1. AsBaCaF [P4/nmm]: HSE06 hybrid DFT volume 27.0 Å³/atom
2. bismuth selenoiodide (BiSeI) [P21/m], free-standing 2D crystal, 1-layer-thick film: DFT-LDA computed band gap 1.43 eV; vs experiment: bulk BiSeI (Pnma): band gap 1.31 eV (single crystal, optical measurement)